Simulation summary

## magnesium zinc oxide (Mg5ZnO6) in R32, #155, -1% biaxial strain in the (0001) plane
r2SCAN results
computed Eg (direct): 3.561 eV

## ordered In0.5Ga0.5Te in R3m, #160
HSE06+D3(BJ) results
computed Eg (direct): 1.047 eV

## Sr-Hf-Ir-Al compound SrHfIrAl in F-43m, #216
HSE06 results
computed Eg (direct): 1.849 eV
reciprocal of the direction-averaged inverse hole effective mass: 0.358 m_0

## rubidium yttrium bismuth telluride (Rb2YBiTe4) in P2/m, #10
B3PW91 results
computed Eg (direct): 2.604 eV

## aluminium niobate in I-4m2, #119, -2% biaxial strain in the (001) plane
M08-HX results
computed Eg (direct): 6.247 eV

## strontium bismuth oxide (Sr3Bi2O8) in R-3m, #166, on the lattice of Sr3V2O8
HSE06 results
computed Eg (direct): 3.003 eV

## Y2Sc2AlN5 in R3m
r2SCANh results
computed Eg (direct): 2.062 eV

## chalcopyrite zinc silicon phosphide, +1.6% uniaxial strain along [100], other dimensions held
LDA results
computed Eg (direct): 1.173 eV
experiment: unstrained ZnSiP2 (chalcopyrite, I-42d): smallest direct gap 2.96 eV (298 K, at Gamma)

## barium nickelate in P63mc, #186, -1% biaxial strain in the (0001) plane
r2SCANh results
computed Eg (direct): 2.707 eV

## OsSbS in P21/c, on the lattice of FeSbS
HSE06 results
computed Eg (direct): 2.365 eV
experiment: unstrained OsSbS (P21/c): band gap 1.2 eV (thermal gap, from data above 700 K, resistivity vs temperature)

## ordered CsAcSe0.5S1.5 in Pm, #6, +1.6% uniaxial strain along [100]
r2SCAN results
computed Eg (direct): 2.919 eV

## yttrium gallium aluminum phosphide (YGa4AlP6) in P3m1, #156
LDA results
computed Eg (direct): 1.188 eV

## Cd4SSeTe2 in P3m1
HSE06 results
computed Eg (direct): 0.987 eV

## Au2S2Se2SiZn in C2, #5
HSE06 results
remark: doubtful: it relaxed to a cell whose proportions differ from the given one's by over 8%
computed Eg (direct): 2.906 eV
reciprocal of the direction-averaged inverse hole effective mass: 0.802 m_0
isotropic shear modulus μ (Hill approximation): 16.76 GPa
Young's modulus E in the Hill approximation: 43.41 GPa
Poisson's ratio νH in the Hill approximation: 0.295
longitudinal sound velocity vl (polycrystalline): 3.024 km s⁻¹

## Ga2AlN3 in P63mc
B3PW91 results
computed Eg (direct): 4.194 eV
experiment: Ga2AlN3 (alloy, P63mc): band gap 4.09 eV (film, photoluminescence peak)

## Cd2HgZnSe4 in P-4m2
r2SCAN results
computed Eg (direct): 0.622 eV